{"compound": "LuPdAl", "space_group": "Pnma, #62", "system": "+3% axial strain in the [001] direction", "method": "HSE06", "volume [Å³ per atom]": 19.2}
{"compound": "YLuCl2Br4", "space_group": "C2", "method": "HSE06+D3", "volume [Å³ per atom]": 35.0}
{"compound": "CdZn2BiSb", "space_group": "P-3m1, #164", "system": "(0001) in-plane biaxial strain of -0.5%", "method": "PBEsol", "volume [Å³ per atom]": 24.0}
{"compound": "CaBi2NbO6", "space_group": "R3, #146", "method": "PBEsol", "volume [Å³ per atom]": 14.1}
{"compound": "Na2CaBr4", "space_group": "I4/mmm, #139", "method": "PBEsol", "volume [Å³ per atom]": 33.6}
{"compound": "Nb5MoSn2", "space_group": "P-4m2", "system": "-3% biaxial strain in the (001) plane", "method": "PET-OMat-S (machine-learned potential)", "volume [Å³ per atom]": 17.8}
{"compound": "CuAuLi8", "space_group": "I41/a, #88", "system": "(001) in-plane biaxial strain of -1%", "method": "r²SCAN+SOC", "volume [Å³ per atom]": 15.7}
{"compound": "Sc5Sb4Se", "space_group": "I4/m, #87", "system": "+0.75% axial strain in the [100] direction", "method": "r2SCAN", "volume [Å³ per atom]": 24.6}
{"compound": "ordered Cu5Al0.5In0.5", "space_group": "P-62m, #189", "system": "(0001) in-plane biaxial strain of -1%", "method": "PBEsol", "volume [Å³ per atom]": 12.2}
{"compound": "TiFe2Sn", "space_group": "P4/mmm, #123", "method": "MACE-MPA-0 (machine-learned potential)", "volume [Å³ per atom]": 14.1, "measured": "TiFe2Sn (Fm-3m): volume 13.96 Å³/atom (diffraction)"}
{"compound": "Ag8In", "space_group": "I4/mmm, #139", "method": "PBEsol", "volume [Å³ per atom]": 17.1}
{"compound": "Zr5Al3", "space_group": "I4/mcm, #140", "system": "-2.25% axial strain in the [001] direction", "method": "r2SCAN", "volume [Å³ per atom]": 20.4}
{"compound": "ordered LaP0.8Sb0.2", "space_group": "C2/m, #12", "system": "(001) in-plane biaxial strain of -0.5%", "method": "PBEsol", "volume [Å³ per atom]": 27.8}
{"compound": "CoAl7", "space_group": "Fm-3m, #225", "method": "PBEsol", "volume [Å³ per atom]": 14.7}
{"compound": "MgTi4Co5", "space_group": "P4/mmm, #123", "method": "LDA", "volume [Å³ per atom]": 12.4}
{"compound": "Mg4Pd3Cu", "space_group": "Cmmm", "method": "PET-MAD-S 1.6 (machine-learned potential)", "volume [Å³ per atom]": 15.6}
{"compound": "FePd5", "space_group": "R32, #155", "method": "r2SCAN", "volume [Å³ per atom]": 14.7}
{"compound": "SnHg3Se2Te2", "space_group": "Cmm2, #35", "method": "r2SCAN", "volume [Å³ per atom]": 32.3}
{"compound": "Cr2Co5Ni", "space_group": "I4/mmm, #139", "method": "PET-OMat-S (machine-learned potential)", "volume [Å³ per atom]": 10.8}
{"compound": "Mg2LaNi", "space_group": "Cmcm, #63", "method": "PBEsol", "volume [Å³ per atom]": 21.6, "measured": "volume 22.75 Å³/atom (diffraction)"}
{"compound": "C3Si", "space_group": "Pmma, #51", "method": "Tersoff (force field)", "remark": "doubtful: it relaxed to a cell whose proportions differ from the given one's by over 8%", "volume [Å³ per atom]": 8.8}
{"compound": "Cs4Ag2AsBi", "space_group": "Amm2", "method": "r2SCAN", "volume [Å³ per atom]": 40.9}
{"compound": "MgTlO6Br", "space_group": "P-31m, #162", "method": "r²SCAN-L", "volume [Å³ per atom]": 12.9}
{"compound": "Pb3Bi4", "space_group": "P-43m, #215", "system": "at 2 GPa", "method": "PBEsol", "volume [Å³ per atom]": 35.8}
{"compound": "C14H14N4O4", "space_group": "P-1, #2", "system": "(100) in-plane biaxial strain of +1.5%", "method": "HSE06+D3", "volume [Å³ per atom]": 9.6, "measured": "unstrained C14H14N4O4 (P-1): volume 9.93 Å³/atom (298 K, diffraction)"}
{"compound": "V4Nb", "space_group": "R-3m, #166", "method": "MACE-MPA-0 (machine-learned potential)", "volume [Å³ per atom]": 14.4}
{"compound": "Ba4PtAu", "space_group": "C2/m", "method": "r2SCAN", "volume [Å³ per atom]": 48.2}
{"compound": "Sr2AsCl", "space_group": "R-3m, #166", "method": "LDA", "volume [Å³ per atom]": 28.5}
{"compound": "Mo3MnGa2C2", "space_group": "P3m1, #156", "method": "PBEsol", "volume [Å³ per atom]": 12.4}
{"compound": "ordered Sn0.4Ge0.6Te", "space_group": "Immm, #71", "method": "PET-OMAD-S (machine-learned potential)", "volume [Å³ per atom]": 27.7}
{"compound": "anti-CdI2-type Ti2O", "method": "mBEEF", "volume [Å³ per atom]": 12.2}
{"compound": "IrGe4", "space_group": "P3121, #152", "system": "(0001) in-plane biaxial strain of -3%", "method": "r2SCAN", "volume [Å³ per atom]": 16.8}